DFT results

Formula; Symmetry; System; Theory; Remark; Result; lab value
NaAg2BiBrCl5; P1; -; PBEsol; doubtful; directionally averaged hole effective mass (harmonic mean) 1.510 mₑ; -
ordered Zn0.5Mg0.5Se0.25Te0.75; #160; in the unit cell of Cd2Mg2SeTe3; PBEsol; without LO-TO splitting; top zone-centre optical mode 252 cm^-1; -
Nb2V2CN3; #156; -; PBEsol+DMFT; -; "largest paramagnetic-state d-shell local moment at long times 0.228 μB; largest instantaneous d-shell magnetic moment 1.725 μB; quasiparticle mass renormalisation 1.208"; -
ZnPbSn2P3Sb; #1; -1% isotropic strain within the (100) plane; PET-OMAD-S (machine-learned potential); -; "E_strain 0.827 meV/atom; mean in-plane normal stress in the tension-positive convention -0.428 GPa"; -
Sr2TeI2; #164; -; PET-OMAD-S+D3(BJ) (machine-learned potential); -; V/N 38 Å3/atom; -
Sc2FeRu; #123; -; r²SCAN; doubtful; ω_max(Γ) of the simulation cell 290.8 cm^-1; -
ErAuCu4; #216; -; PBEsol; -; "N(E) within ~0.2 eV of EF 1.389 states/eV per atom; spin polarization ratio near the Fermi energy -56.51 %; maximum spin magnetic moment on a single atom 2.595 μB"; -
ordered Mg0.5Zn0.5Te; #26; -1.2% isotropic strain within the (100) plane; vdW-DF-C09; -; "E_strain 1.906 meV/atom; mean in-plane normal stress in the tension-positive convention -0.792 GPa"; -
NaTaF6; #225; -; PET-MAD-S 1.6 (machine-learned potential); without LO-TO splitting; top zone-centre optical mode 694 cm^-1; -
alpha-O; -; -; r2SCAN+D3(BJ); -; V/N 16 Å3/atom; -
MgLa2TiO6; #12; uniaxially strained by +2.4% along [001]; r2SCAN+D3(BJ); -; "E_strain 5.951 meV/atom; σ_uniaxial (tensile > 0) 6.646 GPa"; -
NiPt; P4/mmm; on the lattice of RuPt; v2-sregTM; -; magnetization M 0.6 μ_B/atom; unstrained Ni0.5Pt0.5 (alloy, Fm-3m): saturation moment per atom 0.22 μB (average moment per atom)